First-principles data

Q: What does hybrid DFT (HSE06) give for orthorhombic Pb4Se2STe (Cmmm, No. 65)?
A: The cell volume per atom is 29.8 Å^3/atom.

Measurements on BAs (F-43m) at ambient pressure find a volume of 13.63 Å³/atom (diffraction).
Q: What does AM05 give for cubic BAs (under 12 GPa pressure)?
A: The cell volume per atom is 12.6 Å^3/atom.

Task: estimate the BEEF-vdW result for La2Zn2Sn (Immm).
Answer: cell volume per atom 26.4 Å^3/atom

Q: What does rVV10 give for monoclinic Zr2HfS2Se2Te2 (Cm, No. 8)?
A: The cell volume per atom is 27.4 Å^3/atom.

Task: estimate the PET-MAD-S 1.6 (machine-learned potential) result for rhombohedral Zn3CdSe3Te (R3m, No. 160).
Answer: cell volume per atom 25.6 Å^3/atom

Task: estimate the GFN1-xTB (tight binding) result for tetragonal GeSi2 (I4_1/amd, No. 141).
Answer: cell volume per atom 22.8 Å^3/atom

Q: What does optB88-vdW give for hexagonal Rh2Ir3La (P6/mmm, No. 191)?
A: The cell volume per atom is 17.9 Å^3/atom.

Task: estimate the DFT (r2SCAN) result for tetragonal Ga4PAs2Sb (I-4, No. 82) (-1% axial strain in the [110] direction).
Answer: cell volume per atom 23.4 Å^3/atom